First-principles data

Experimentally, Ga1.5Al0.5O3 (alloy, monoclinic beta, C2/m) has a band gap of 5.15 eV (film, XPS energy loss onset). Calculations on monoclinic ordered Ga₁.₅Al₀.₅O₃ (space group #8) with HSE06 yield a calculated VBM–CBM gap of 4.61 eV.